When zincite (ZnO) (at 7.5 GPa) is calculated with r²SCAN, the calculated energy gap is 1.3 eV. In experiments on ZnO (P63mc) at ambient pressure, the band gap is 3.4 eV.

When rock salt CsF [#225] is calculated with GGA-PBE, the calculated energy gap is 5.3 eV. In the lab, CsF (Fm-3m) shows a band gap of 9.9 eV.

We ran PBE0@PBE on InAl<sub>2</sub>Sb<sub>2</sub>As [#119] and found that its calculated energy gap is 1.6 eV.

We ran r²SCAN on WMoN<sub>2</sub> [#44] and found that its calculated energy gap is 0.0 eV.

When zinc blende InP [#216] is calculated with GGA-PBE, the calculated energy gap is 0.4 eV. In the lab, it shows a band gap of 1.35 eV (300 K).

We ran GGA-PBEsol on Al<sub>2</sub>BAs<sub>3</sub> [#156] and found that its calculated energy gap is 0.4 eV.

When GaB<sub>3</sub>P<sub>4</sub> [#215] is calculated with r2SCAN+D3(BJ), the calculated energy gap is 0.6 eV.

When MoSi2-type OsAl<sub>2</sub> (-1% biaxial strain in the (110) plane) is calculated with GW (G₀W₀@PBEsol), the calculated energy gap is 0.9 eV.